DFT results

When fergusonite LaNbO4 (C2/c) is calculated with HSE06, the calculated smallest direct gap is 5.43 eV. In the lab, it shows a band gap of 4.35 eV (monoclinic fergusonite, powder, UV-vis diffuse reflectance).
When triclinic CsSe4S5 (P-1, triclinic) is calculated with HSE06, the calculated smallest direct gap is 1.43 eV.
When tetragonal MgSc2HfTe6 (I41/amd, tetragonal) is calculated with r²SCAN+rVV10, the calculated smallest direct gap is 0.33 eV.
When orthorhombic LiGa3O2N2 (Pmc21, orthorhombic) is calculated with HSE06, the calculated smallest direct gap is 3.51 eV, the calculated Eg^SOC is 3.51 eV, the volumetric mass density is 5.17 g cm⁻³ and the decomposition energy ΔEd (compound minus competing phases) is 9 meV atom⁻¹.
When LaPS (Pnma) is calculated with HSE06, the calculated smallest direct gap is 1.28 eV and the calculated Eg^SOC is 0.76 eV.
We ran r²SCAN+U on Mg12Ni23VO36 (Cm) and found that its calculated smallest direct gap is 1.32 eV.
When rhombohedral Li3Ga6N7 (R-3m, rhombohedral) is calculated with HSE06, the calculated smallest direct gap is 2.41 eV, the calculated Eg^SOC is 2.40 eV, the volumetric mass density is 5.33 g cm⁻³ and the decomposition energy ΔEd (compound minus competing phases) is 82 meV atom⁻¹.
When Zn3WO6 (C2/c) is calculated with HSE06, the calculated smallest direct gap is 4.24 eV and the calculated Eg^SOC is 4.03 eV.
When orthorhombic HfTi3Sn8O16 (C222, orthorhombic) is calculated with HSE06, the calculated smallest direct gap is 2.07 eV.
We ran HSE06 on orthorhombic Li2GeSe3 (Cmc21, orthorhombic) and found that its calculated smallest direct gap is 2.90 eV and its calculated Eg^SOC is 2.49 eV.
We ran HSE06 on rhombohedral Al2S3 (R-3c, rhombohedral) and found that its calculated smallest direct gap is 3.69 eV. In experiments on Al2S3 (α, P61), the band gap is 4.1 eV (300 K).
We ran HSE06 on orthorhombic Sr2ZnTiO5 (Ima2, orthorhombic) and found that its calculated smallest direct gap is 3.37 eV.
When monoclinic InSnBr4 (C2/m, monoclinic) is calculated with r2SCAN, the calculated smallest direct gap is 1.88 eV.
We ran HSE06 on tetragonal Ba7Hf4O15 (I4/mmm, tetragonal) and found that its calculated smallest direct gap is 3.92 eV.
We ran HSE06 on Mg2HfSn2Se8 (P43) and found that its calculated smallest direct gap is 1.54 eV.
We ran HSE06 on tetragonal Li2BaGeTe4 (I-42m, tetragonal) and found that its calculated smallest direct gap is 0.87 eV and its calculated Eg^SOC is 0.88 eV.
We ran HSE06 on PbLu2S4 (Fd-3m) and found that its calculated smallest direct gap is 2.77 eV.
When orthorhombic RuSO4 (Cmcm, orthorhombic) is calculated with HSE06, the calculated smallest direct gap is 2.80 eV, the calculated Eg^SOC is 2.79 eV, the volumetric mass density is 4.81 g cm⁻³ and the decomposition energy ΔEd (compound minus competing phases) is 80 meV atom⁻¹.
When CaHfO3 (R-3) is calculated with HSE06, the calculated smallest direct gap is 6.76 eV.
We ran HSE06 on orthorhombic AgCr2F7 (Imma, orthorhombic) and found that its calculated smallest direct gap is 3.58 eV.
We ran HSE06 on monoclinic Cu2GeS3 (Cc) and found that its calculated smallest direct gap is 1.24 eV and its calculated Eg^SOC is 1.24 eV. In experiments on it, the band gap is 1.59 eV (exciton photoluminescence).
We ran HSE06 on rhombohedral Al16Sb19 (R3, rhombohedral) and found that its calculated smallest direct gap is 1.21 eV and its calculated Eg^SOC is 0.99 eV.
When Ca3Cd2O5 (C2/m) is calculated with HSE06, the calculated smallest direct gap is 3.65 eV.
We ran HSE06 on orthorhombic LuO(OH) (Pmn21, orthorhombic) and found that its calculated smallest direct gap is 6.30 eV.